Task: estimate the r²SCAN+rVV10 result for CsIr4Al3Ge (space group P4/nmm).
Answer: enthalpy of formation -0.78 eV atom⁻¹

Task: estimate the r²SCAN result for the (001) surface of PbThO3 (space group P4/nmm).
Answer: ionisation potential from a semi-local functional 4.77 eV and semi-local DFT electron affinity (EA) 2.15 eV

Task: estimate the HSE06 result for Be4PoSe3 (space group Pmn21).
Answer: computed bandgap energy 1.95 eV

Task: estimate the r²SCAN result for a (001) slab of Pb15ZnS32 (space group C2).
Answer: surface energy 0.37 J m-2

Task: estimate the r²SCAN result for Tm5Ru2 (space group C2/c) (remark: 4f moments left out).
Answer: net magnetic moment μ 0.00 μ_B/atom

Q: What does r²SCAN+rVV10 give for Cu3Ga4Se8 (space group C2)?
A: The enthalpy of formation is -0.56 eV atom⁻¹.

Q: What does PBEsol give for SrHf2N3 (space group P-3m1)?
A: The elastic shear modulus is 142 GPa and the elastic modulus (E) is 343 GPa.

Task: estimate the r²SCAN result for Pt2Ga3 (space group P-3m1).
Answer: enthalpy of formation -0.60 eV atom⁻¹

Q: What does r²SCAN give for Ta14AuS2 (space group R-3)?
A: The K0 is 214 GPa.

Q: What does r²SCAN give for Hf6Co16Ga7 (space group Fm-3m)?
A: The K0 is 154 GPa.

Q: What does r²SCAN give for SrHfN2 (space group Pna21)?
A: The electronic contribution to the dielectric constant from r2SCAN is 5.17.

Task: estimate the r²SCAN+D4 result for 2H beta-gallium(II) selenide.
Answer: K0 31 GPa
Experimentally, GaSe (P-6m2) has a bulk modulus of 34 GPa (give or take 2, by compression).

Q: What does r²SCAN give for MgZr2TiC2N2 (space group R-3m)?
A: The enthalpy of formation is -1.24 eV atom⁻¹.

Q: What does r²SCANh give for Zn16GaGe8Si8As31 (space group P1)?
A: The net magnetic moment μ is 0.00 μ_B/atom.

Task: estimate the r²SCAN+rVV10 result for a (0001) slab of tin(IV) sulfide (space group R-3m).
Answer: IP 7.04 eV
Measurements on SnS2 (P-3m1) find an ionisation energy of 6.44 eV (single crystal, 300 K, slight surface contamination, possible band bending, XPS).

Task: estimate the HSE06 result for CuHfNSe (space group R-3m).
Answer: computed Eg (direct) 2.05 eV and mass per unit volume 9.15 g/cc